Computed values

At the HSE06+D3 level, Cu2PtI4 (P-1) shows a computed smallest direct gap of 1.67 eV, a ρ_calc of 7.08 g/cm3 and a decomposition energy ΔE_d (compound minus competing phases) of 56 meV/atom. According to r2SCAN meta-GGA, FeO(OH) (Pca21) has a maximum atomic magnetic moment μ_max of 3.73 μ_B, a magnetisation μ_0M of 0.00 T and a lowest energy among non-FM spin configurations, referenced to FM of -308 meV per magnetic atom. In experiments on FeO(OH) (Pnma), the ordered moment is 4.45 μB (for Fe, at 15 K, by neutron diffraction, on a powder). In experiments on FeO(OH) (goethite, Pnma), the saturation magnetisation is 0.0025 T (weak parasitic ferromagnetism, approximate). At the r2SCAN meta-GGA level, Os3Be2Si4 (Fddd) shows a ρ_calc of 10.82 g/cm3, a decomposition energy ΔE_d (compound minus competing phases) of 227 meV/atom, an E_coh of 5.90 eV per atom and a total DOS at the Fermi energy of 0.55 per eV per atom. At the r²SCAN+rVV10 level, BaMgGe (P4/nmm) shows an E_f of -0.7 eV per atom. According to HSE06 hybrid DFT, 1T-SiTe2 has a computed electronic band gap of 0.0 eV. According to r²SCAN+U, Mn3AsBr3 (Pm-3m) has a computed smallest direct gap of 1.90 eV. According to r2SCAN meta-GGA, HfF4 (Pnma) has an atomic volume of 12 Å3/atom. When HfF4 (C2/c) is measured, the volume is 11.89 Å³/atom (diffraction). At the rev-vdW-DF2 level, tungstenite (WS2) (P63/mmc) shows a net magnetic moment μ of 0.0 μ_B/atom. According to r2SCAN meta-GGA, MoB3P5 (P63mc) (no spin) has a shear modulus of 138 GPa and an elastic modulus of 322 GPa. According to r2SCAN meta-GGA, Ba3Sr6Pd (P-1) has an E_f of -0.2 eV per atom. At the r²SCAN+U level, BaFeO2 (P4/mmm) shows a net magnetic moment μ of 0.0 μ_B/atom. At the a study of an altermagnet's splitting in HSE06 (with r²SCAN+U's k-mesh correction) level, CrF3 (Pnma) (remark: from a coarse k-mesh) shows a mean AM spin splitting at the HSE06 level of 0.011 eV. At the r²SCANh level, Ruddlesden-Popper Sr2TiO4 (I4/mmm) shows a computed smallest direct gap of 3.46 eV, a ρ_calc of 5.05 g/cm3 and a decomposition energy ΔE_d (compound minus competing phases) of -11 meV/atom. Experiment gives Sr2TiO4 (I4/mmm) a density of 4.7 g/cm³. At the r2SCAN meta-GGA level, RuBeGe (Pnma) shows a K_0 of 189 GPa. According to DFT (PBE), KLi6SbO6 (R-3m) has an atomic volume of 10 Å3/atom. According to r²SCAN+rVV10, K2TcI6 (I4/m) has a maximum atomic magnetic moment μ_max of 2.36 μ_B, a magnetisation μ_0M of 0.00 T and a lowest energy among non-FM spin configurations, referenced to FM of -9.5 meV per magnetic atom.